Computed values

DFT-r2SCAN run on InSbTe3 in P21/m, on the lattice of BiSbTe3 finished: mean distance to the closest neighbouring atom = 2.956 angstrom, mean bond length between the In site and its 6 nearest neighbours = 3.132 angstrom
r2SCAN+D3(BJ) run on 1T-niobium disulphide in P-3m1 finished: DOS within ~0.4 eV of EF = 0.515 states/eV per atom, largest normal-mode wavenumber at the simulation cell's Brillouin-zone center = 402.3 1/cm
PET-OMAD-S (machine-learned potential) run on Cu3Si2 in R-3m, +2.25% shear strain between [0001] and [1-100] (remark: without LO-TO splitting) finished: ω_max(Γ) = 338 1/cm
PBEsol+DMFT run on Sr2NiCuSb2 in P-6m2, -2.4% biaxial strain in the (0001) plane finished: largest long-lived d-shell local moment in the paramagnetic state = 0.197 Bohr magnetons, largest unscreened (instantaneous) d-shell local moment = 0.920 Bohr magnetons, quasiparticle mass enhancement = 1.443
DFT-PBEsol run on Cr2WRh9 in P-3m1 finished: second-order elastic constant C13 = 137.5 GPa, second-order elastic constant C33 = 576.2 GPa, second-order elastic constant C44 = 158.4 GPa, largest local spin magnetic moment μ_spin = 1.971 Bohr magnetons, Voigt-Reuss-Hill Poisson ratio ν_VRH = 0.241, polycrystalline longitudinal sound velocity = 6.459 km/s
DFT-r2SCAN run on Ag1 F2 K1 in P6_3/mmc, under biaxial strain of -1.5% in the (11-20) plane finished: lattice strain perpendicular to the (11-20) planes = 2.010 %
DFT-HSE06 run on In3Ga2N5 in R3m finished: calculated lowest direct band-gap energy E_dir = 0.992 eV, directional harmonic mean hole mass ⟨1/mh*⟩⁻¹ = 0.291 m_0
GW (G₀W₀@PBE) run on Br4 Rb2 Se1 in I4/mmm, (110) biaxial strain, ε∥ = +2%, ε⊥ = 0 finished: calculated band gap = 3.89 eV
DFT-r2SCAN run on alpha-quartz SiO2 in P3221 finished: second-order elastic constant C33 = 107.4 GPa, second-order elastic constant C44 = 59.43 GPa, Voigt-Reuss-Hill Poisson ratio ν_VRH = 0.082, polycrystalline longitudinal sound velocity = 6.090 km/s, transverse elastic wave velocity in the polycrystal = 4.109 km/s, θD from elastic constants = 572.9 K; vs experiment: C33 = 105.75 GPa (α-quartz, single crystal, 293 K, ultrasonic), C44 = 58 GPa (α quartz, single crystal), Poisson's ratio = 0.08 (quartz, isotropic mean value for mineral), longitudinal speed of sound = 6.02 km/s (Voigt-Reuss-Hill average of measured elastic constants), transverse speed of sound = 4.09 km/s (295 K, Voigt-Reuss-Hill average of measured elastic constants), Debye temperature = 602 K (hexagonal, from elastic constants, from elastic data)
DFT-HSE06 run on Cr1 Ta3 in P4/mmm, under biaxial strain of +1% in the (100) plane finished: DOS within ~0.2 eV of EF = 0.853 states/eV per atom, average Fermi velocity = 4.812 10⁵ m/s, strain energy per atom = 3.449 meV per atom, average in-plane normal stress (+ tensile, − compressive) = 3.352 GPa
SevenNet-0 (machine-learned potential) run on Al1 Pt1 Si1 in P4/nmm finished: GH = 26.89 GPa, VRH-averaged elastic modulus E = 76.12 GPa, second-order elastic constant C11 = 199.7 GPa, second-order elastic constant C12 = 126.3 GPa, second-order elastic constant C13 = 131.9 GPa, second-order elastic constant C33 = 174.5 GPa
MACE-MPA-0 (machine-learned potential) run on O8 Rb2 Se2 Sr1 in R-3m finished: incompressibility = 31 GPa
DFT-PBEsol run on Ga2 N1 P1 in Pmn2_1 finished: average volume per atom = 15.3 Å³ per atom
DFT-PBEsol run on As1 Au2 Ba4 P1 in P2/m finished: θD from elastic constants = 153.8 K
DFT-PBEsol run on Ba1 Cd2 Ge2 in I4/mmm finished: DOS within ~0.2 eV of EF = 0.377 states/eV per atom, isotropically averaged Drude plasma energy = 3.556 eV, ab-plane unscreened plasma frequency = 3.499 eV, ωp ∥ c = 3.669 eV, directionally averaged resistivity–mean free path product = 25.30 10⁻¹⁶ Ω m², ab-plane ρ × λ = 28.10 10⁻¹⁶ Ω m²
DFT-r2SCAN run on La1 Ru2 Zn3 in P6/mmm finished: calculated band gap = 0.00 eV